DFT results

At the r2SCAN level, ErSr3Mg8 in #115 shows a volume of 29.9 Å³ per atom.
According to MS-PBEl, ZnAuHfMg in #216 has a volume of 17.7 Å³ per atom.
At the PET-OMat-S (machine-learned potential) level, WC-type TaC in P-6m2 shows a volume of 11.6 Å³ per atom. Experimentally, TaC (Fm-3m) has a volume of 11.04 Å³/atom (diffraction).
According to PBEsol, GaIn2P3 in #119 (at 4 GPa) has a volume of 22.4 Å³ per atom.
At the TPSS level, CdTlAsSe in R3m shows a volume of 30.9 Å³ per atom.
At the PET-OMAD-S+D3(BJ) (machine-learned potential) level, wurtzite BP in P63mc (+1% biaxial strain in the (10-10) plane) shows a volume of 11.5 Å³ per atom. In experiments on unstrained BP (F-43m), the volume is 11.68 Å³/atom (diffraction).
According to r2SCAN, Bi2GeO5 in Cmc21 (-0.75% biaxial strain in the (100) plane) has a volume of 14.5 Å³ per atom. When unstrained Bi2GeO5 (Cmc21) is measured, the volume is 14.46 Å³/atom (diffraction).
At the r2SCAN+SOC level, ZnTlNaS2 in #12 shows a volume of 24.5 Å³ per atom.
According to vdW-DF2, Ge2BiSbTe5 in #8 has a volume of 38.2 Å³ per atom.
According to PBEsol, PbOsF6 in R-3 has a volume of 16.9 Å³ per atom.
At the PBEsol level, Al7Zn2 in #162 shows a volume of 15.8 Å³ per atom.
According to r2SCAN, TiMo3C4 in #65 has a volume of 10.3 Å³ per atom.